Simulation summary

Q: What does WC give for Cd3HgS2Te2 (P3m1) (+2% uniaxial strain along [0001])?
A: The calculated band gap is 0.00 eV.

Task: estimate the HSE06 result for ZnSiO3 (Amm2).
Answer: energy of formation -2.32 eV/atom
Experiment gives ZnSiO3 (phase not stated) a formation enthalpy of -294.6 kcal/mol (298 K).

Q: What does r2SCAN+D3(BJ)-ATM give for BaSrSe2O8 (P-3m1) (remark: doubtful)?
A: The hole mass (harmonic mean over directions) is 3.004 m_e.

Q: What does M06-SX give for TaCu2Al3 (P4/mmm)?
A: The density of states within about 0.2 eV of the Fermi level is 0.218 states/eV per atom.

Q: What does HSE06 give for Ba2HfSe4 (I4/mmm, #139)?
A: The volume is 31.2 Å³/atom.

Task: estimate the SevenNet-l3i5 (machine-learned potential) result for ordered Au2Te0.5Se2.5 (I4/m, #87) (remark: without LO-TO splitting).
Answer: top optical phonon 173 cm-1

Task: estimate the PBE0 result for MgCdHg2Se4 (I-42m, #121).
Answer: calculated smallest direct gap 1.693 eV

Q: What does HSE06 give for stannite Cu2ZnSiTe4?
A: The lowest optical phonon at the zone centre (negative if imaginary) is 55.73 cm⁻¹.

Task: estimate the BEEF-vdW result for chalcopyrite AgGaS2.
Answer: lowest optical phonon at the zone centre (negative if imaginary) 36.64 cm⁻¹

Q: What does r²SCAN give for YLaAl4 (F-43m, #216)?
A: The lowest optical phonon at the zone centre (negative if imaginary) is 135.4 cm⁻¹.

Q: What does MACE-MPA-0 (machine-learned potential) give for Lu4Se3O4 (Amm2, #38)?
A: The volume is 17.0 Å³/atom.

Q: What does HISS give for Zr2NiIn (P4/mmm, #123) (remark: doubtful)?
A: The density of states within about 0.2 eV of the Fermi level is 0.770 states/eV per atom.

Q: What does PBEsol give for Zn2ScNO2 (Cmc2_1, #36)?
A: The calculated band gap is 2.13 eV.

Q: What does LDA give for CsKRb3F5 (Cm) (remark: doubtful: it includes the strain energy of another functional's geometry)?
A: The energy of formation is -2.86 eV/atom.

Q: What does r²SCAN give for LiSr2LaSe4 (P2/m, #10)?
A: The volume is 28.8 Å³/atom.

Q: What does PET-OMAD-S (machine-learned potential) give for Al5N2P3 (R3m, #160) (uniaxial [11-20] strain of -0.8%)?
A: The volume is 16.0 Å³/atom.

Q: What does PBEsol give for RbNaMg2As2 (P4mm, #99)?
A: The mean electron mass is 0.12 m_e.

Q: What does PBEsol give for K2SnH6 (P-3m1, #164)?
A: The hole mass (harmonic mean over directions) is 0.677 m_e, the shear modulus (Hill average) is 13.66 GPa, the Young's modulus (Hill average) is 33.37 GPa, the elastic constant C11 is 44.41 GPa and the elastic constant C12 is 11.87 GPa.

Q: What does HSE06 give for CsRbPb2F6 (Pm, #6)?
A: The calculated smallest direct gap is 5.316 eV.

Q: What does PET-OMAD-S+D3(BJ) (machine-learned potential) give for HfPtS4 (P-3m1, #164)?
A: The volume is 18.3 Å³/atom.

Q: What does GFN1-xTB (tight binding) give for GaAl2BP4 (Pmm2, #25)?
A: The volume is 19.1 Å³/atom.

Task: estimate the BLYP result for YNi2Ge (R-3m, #166).
Answer: energy of formation -0.54 eV/atom

Q: What does PET-OMat-S (machine-learned potential) give for Y2CoNiIn4 (Amm2, #38)?
A: The volume is 21.0 Å³/atom.

Q: What does PBEsol give for Zr2PN (P4/mmm, #123)?
A: The transverse speed of sound in a polycrystal is 4.089 km/s and the elastic Debye temperature is 548.1 K.

Q: What does r²SCAN give for HgSnSe (Cmme) (at 4.5 GPa)?
A: The density of states within about 0.2 eV of the Fermi level is 0.128 states/eV per atom.

Task: estimate the r2SCAN+SOC result for Rb4ZnP2 (R-3m).
Answer: volume 38.4 Å³/atom

Q: What does SevenNet-0 (machine-learned potential) give for Zr3Si4C7 (R3m, #160)?
A: The lowest optical phonon at the zone centre (negative if imaginary) is 40.54 cm⁻¹.

Task: estimate the HISS+SOC result for RbBa2O6At (R-3).
Answer: calculated smallest direct gap 4.633 eV and hole mass (harmonic mean over directions) 1.813 m_e

Q: What does LDA give for CdI2-type TiTe2 (+1.5% strain along the [1-100] axis, no transverse cell relaxation)?
A: The density of states within about 0.2 eV of the Fermi level is 0.521 states/eV per atom, the mean Fermi velocity is 3.780 10⁵ m/s, the energy relative to the unstrained cell is 1.670 meV/atom and the uniaxial stress, positive in tension is 1.362 GPa.

Task: estimate the PBEsol result for BaIrTe (P-6m2, #187).
Answer: lowest optical phonon at the zone centre (negative if imaginary) 53.94 cm⁻¹

Task: estimate the LAK result for Mg4GeS2O3 (Cm, #8).
Answer: mean electron mass 0.49 m_e

Task: estimate the r²SCAN result for CoPt3 (C2/m, #12) ((001)-plane biaxial strain: +1.2%).
Answer: net moment 0.79 μB/atom
Experimentally, unstrained Co0.25Pt0.75 (Pm-3m) has a saturation moment per atom of 0.61 μB.